Simulation summary

According to DFT-PBEsol, InN2Sc [P3m1, trigonal] (remark: doubtful) has a harmonic average of the effective mass of holes over crystal directions of 0.581 m₀. At the rSCAN level, Be2C [Fm-3m] (+0.8% uniaxial strain along [111]) shows an elastic strain energy of 0.613 meV atom⁻¹ and an axial stress under uniaxial loading (tensile positive) of 3.689 GPa. At the DFT-PBEsol level, AlBN2 [P-4m2, tetragonal] (+3% (001) biaxial strain) shows a C33 of 426.3 GPa, a C44 of 204.5 GPa, an elastic strain energy of 20.45 meV atom⁻¹, a mean in-plane stress σ_∥ (positive = tensile) of 13.00 GPa, a ν (Hill average) of 0.207 and a longitudinal wave speed c_L in a polycrystal of 11.83 km/s. Experimentally, MgGeN2 (Pna21) has a band gap of 4.28 eV (film, optical transmittance). According to DFT-HSE06, magnesium germanium nitride (MgGeN2) [P3m1, trigonal] has a calculated lowest direct band-gap energy E_dir of 1.450 eV. Experiment gives Ti2N (P42/mnm) a volume of 12.37 Å³/atom (diffraction). According to PET-OMAD-S (machine-learned potential), anti-rutile dititanium nitride has a cell volume per atom of 12 Å^3/atom. Measurements on Li2O (Fm-3m) find a highest zone-centre phonon of 520 cm⁻¹ (antifluorite, powder, Raman spectroscopy). At the DFT-PBEsol level, α-lithia (remark: without LO-TO splitting) shows an ω_max(Γ) of 539 cm⁻¹. In the lab, BaSe (Fm-3m) shows a volume of 35.94 Å³/atom (diffraction). At the DFT-PBEsol level, rock-salt barium selenide [Fm-3m, cubic] shows a cell volume per atom of 35 Å^3/atom. According to optB86b-vdW, zinc-blende GeSi has a harmonic average of the effective mass of holes over crystal directions of 0.142 m₀. According to PET-OMAD-S (machine-learned potential), diruthenium phosphide (Ru2P) [Fm-3m, cubic] has a longitudinal wave speed c_L in a polycrystal of 5.756 km/s, a transverse acoustic velocity v_T in polycrystalline form of 2.582 km/s and a Θ_D (elastic) of 362.2 K. According to DFT-PBE, HfN4Ti2Zr [P4/mmm, tetragonal] has a calculated electronic band gap of 0.0 eV. According to DFT-PBEsol, wurtzite GaN [P63mc] (at 3 GPa) has a volumetric change of -1.505 %. At the DFT-PBEsol level, Ag2Sc [I4/mmm, tetragonal] shows a mean density of states in a window of roughly ±0.2 eV centred on E_F of 0.392 states/eV per atom, a ⟨v_F⟩ of 5.204 10⁵ m/s, a Drude plasma energy ħω_p averaged over directions of 4.389 eV, an in-plane Drude plasma frequency of 4.516 eV, an intraband plasma energy for polarisation parallel to the c axis of 4.124 eV and a direction-averaged ρλ of 15.84 10⁻¹⁶ Ω m².